Q: What does RPBE give for lithium hydride [Fm3̄m, no. 225] (+1% biaxial strain parallel to (001))?
A: The calculated band gap is 3.07 eV.

Q: What does HSE06@PBE give for NaAg₃I₄ [P4̄3m, no. 215]?
A: The calculated band gap is 2.89 eV.

Task: estimate the r²SCAN result for WTa2 [I4/mmm].
Answer: calculated band gap 0.00 eV

Q: What does PBE+D3(BJ) give for In₂Ga₂SSe₃ [P3m1, no. 156] (uniaxially strained by -3% along [112̄0])?
A: The calculated band gap is 0.63 eV.

Q: What does PBE+D4 give for KLiSe [P4/nmm, no. 129] (uniaxially strained by +1.6% along [100])?
A: The calculated band gap is 2.61 eV.

Task: estimate the DFT-LDA result for Y2Sc4InN7 [Cm] (-2.25% uniaxial strain along [100]).
Answer: calculated band gap 0.33 eV

Task: estimate the HSE03 result for an isolated sheet of Sn₂Ge₂S₄TeSe₃ (remark: doubtful: the step to a band edge, which was taken from another method's bands, may not hold here).
Answer: calculated band gap 0.00 eV

Task: estimate the WC result for B2 ScRu [Pm-3m] (at 16 GPa).
Answer: calculated band gap 0.00 eV

Task: estimate the r²SCAN result for ordered Si₀.₅Sn₀.₅ [P6₃mc, no. 186].
Answer: calculated band gap 0.37 eV

Q: What does r²SCAN give for a sheet of Sn4S5Se3 (+4.8% biaxial strain in its plane)?
A: The calculated band gap is 1.46 eV.

Task: estimate the DFT-LDA result for ordered Hf₀.₇₅Zr₀.₂₅O₂ [Amm2, no. 38] (uniaxially strained by +2% along [001]).
Answer: calculated band gap 4.35 eV

Task: estimate the HSE06@PBE result for YAlO3 [R3m].
Answer: calculated band gap 3.55 eV

Q: What does HSE06@PBE give for magnesium metagermanate [I4/mcm, no. 140] (at p = 10 GPa)?
A: The calculated band gap is 4.46 eV.
Experimentally, MgGeO3 (Pbca) at ambient pressure has an optical gap of 5.68 eV (polycrystal, 295 K, diffuse reflectance).

Q: What does HSE06@PBE give for gallium orthoniobate [C2/m, no. 12]?
A: The calculated band gap is 5.59 eV.

Q: What does GGA-PBEsol give for ytterbium orthoniobate [Cmmm, no. 65]?
A: The calculated band gap is 0.00 eV.
Experiment gives YbNbO4 (monoclinic fergusonite, C2/c) a band gap of 4.9 eV (powder, UV-vis diffuse reflectance).

Q: What does HSE give for Ba₂TiPbO₆ [Fm3̄m, no. 225]?
A: The calculated band gap is 2.97 eV.

Q: What does HSE give for ordered Hf₀.₅Ti₀.₅O₂ [Pc, no. 7] (-2.4% biaxial strain parallel to (001))?
A: The calculated band gap is 4.74 eV.
When Hf0.5Ti0.5O2 (orthorhombic, Pbcn) is measured, the optical gap is 3.42 eV (nanostructure, nanocrystalline sputtered film, allowed indirect transition, optical transmission).

Task: estimate the HSE result for NiAs-type CrTe [P63/mmc] (spins ferromagnetic).
Answer: calculated band gap 0.00 eV
In the lab, CrTe (B8_1 (NiAs type), P63/mmc) shows a band gap of 0 eV (metallic, no gap).

Q: What does HSE give for WMoSe₂Te₂ [P3m1, no. 156]?
A: The calculated band gap is 0.54 eV.

Q: What does HSE06@PBE give for HfO2 [P42/nmc] (-1% biaxial strain in the (110) plane)?
A: The calculated band gap is 6.45 eV.
Experiment gives unstrained HfO2 (phase not stated) a band gap of 6.07 eV.

Task: estimate the GGA-PBE result for PtPdSi [P6̄2m, no. 189] (-1.5% biaxial strain parallel to (0001)).
Answer: calculated band gap 0.00 eV

Q: What does HSE06@PBE give for Li₆SbAsO₈ [P2, no. 3]?
A: The calculated band gap is 5.12 eV.

Task: estimate the HSE06@PBE result for lead(II) zirconate [Amm2, no. 38] ((001) in-plane biaxial strain of +2%, no out-of-plane cell relaxation).
Answer: calculated band gap 3.69 eV

Task: estimate the GGA-PBE result for Mg4H7F [Amm2].
Answer: calculated band gap 3.99 eV